Simulation summary

antimony telluride (R-3m), +3% biaxial strain parallel to (0001) by PET-MAD-S 1.6+D3(BJ) (machine-learned potential) => mean atomic volume 33.5 A^3/atom [measured: unstrained Sb2Te3 (R-3m): volume 31.97 Å³/atom (302 K, diffraction)]
S2 Se2 Sn1 V1 (P3m1), +2% biaxial strain parallel to (0001) by PBE+D3(BJ) => mean atomic volume 21.8 A^3/atom
Si1 Ta1 (Fm-3m) by optB88-vdW => D(E) averaged from about 0.2 eV below to about 0.2 eV above EF 0.584 states/eV per atom, average electron speed at the Fermi level 6.476 10⁵ m/s
Cd3 S2 Se1 (Cm) by TPSS => directional harmonic mean hole mass ⟨1/mh*⟩⁻¹ 0.326 m_0
Ba2BiTaO6 (C2/m), -1.5% biaxial strain in the (100) plane by WC => mean atomic volume 15.4 A^3/atom
In2Ga2SbAs3 (R3m) by PBEsol => calculated band gap 0.00 eV
Ga1 In1 N1 Sb1 (P4/mmm) by PET-OMat-S (machine-learned potential) (remark: without LO-TO splitting) => highest-frequency Γ mode without LO–TO splitting 267 cm-1
Co2 Mn3 Si3 (Cmcm) by PBE => E_f -0.40 eV per atom
potassium peroxide (P-62m) by PBE => mean atomic volume 18.9 A^3/atom [measured: KO (Cmce): volume 19.10 Å³/atom (diffraction)]
B20 NiSi (P213), +1.6% biaxial strain in the (001) plane by PBE => crystal density 6.201 g cm⁻³, nearest-neighbor distance averaged over all atoms 2.370 Å, distance from nickel to the closest atom in its first coordination shell 2.370 Å, maximum distance from Ni to its first-shell neighbors 2.475 Å, out-of-plane strain normal to (001) -2.383 % [measured: unstrained NiSi (B31 (MnP type), Pnma): density 5.86 g/cm³]
alpha-silicon nitride, -0.5% biaxial strain parallel to (10-10) by HSE06@PBE => calculated band gap 6.08 eV [measured: unstrained Si3N4 (P31c): optical gap 5.6 eV (powder, diffuse reflectance edge)]
Co1 Fe1 Pt1 (I4mm) by PBE => E_f -0.08 eV per atom
Ca1 Pb2 (P6_3/mmc) by optB88-vdW => mean atomic volume 33.9 A^3/atom
Cr1 Mn1 Se2 (P-3m1), under 5 GPa by PBE (remark: not the ground state) => mean atomic volume 17.2 A^3/atom
Hf3 Se8 Ti1 (C2/m), sheared by +1.5% between the [100] and [010] axes by r2SCAN+D3(BJ) => nearest-neighbor distance averaged over all atoms 2.623 Å, distance from titanium to the closest atom in its first coordination shell 2.582 Å, maximum distance from Ti to its first-shell neighbors 2.586 Å
K1 Li1 S2 Zn1 (I-4m2) by HSE06@PBE => calculated band gap 3.71 eV
Cl2 Ge1 I2 Pb1 (R-3m) by LDA => E_f -1.14 eV per atom
Ga1 In2 O6 Sc1 (P-6m2) by MACE-MPA-0 (machine-learned potential) => E_f -2.27 eV per atom
In2Ga6Se5S3 (P3m1), +1.6% uniaxial strain along [11-20] by PBEsol+D3(BJ) => calculated band gap 0.55 eV
In2 N6 Sc1 Y3 (Pmmm), +3% biaxial strain parallel to (001) by GLLB-SC => calculated band gap 0.86 eV
C4 Nb3 Ti3 (P-3m1), under 2.5 GPa by vdW-DF => D(E) averaged from about 0.2 eV below to about 0.2 eV above EF 0.465 states/eV per atom
Au1 Cu1 (Pm-3m) by r2SCAN+rVV10 => D(E) averaged from about 0.2 eV below to about 0.2 eV above EF 0.272 states/eV per atom, average electron speed at the Fermi level 13.11 10⁵ m/s
Bi1 Sb3 Se1 Te5 (Cm), +0.8% biaxial strain parallel to (010) by PBE+D3(BJ) => maximum distance from Sb to its first-shell neighbors 3.226 Å, out-of-plane strain normal to (010) -0.461 %
bct indium, under 8 GPa by PBEsol => ρλ figure of merit for basal-plane transport 6.776 10⁻¹⁶ Ω m², product of resistivity and electron mean free path along the c direction 6.129 10⁻¹⁶ Ω m²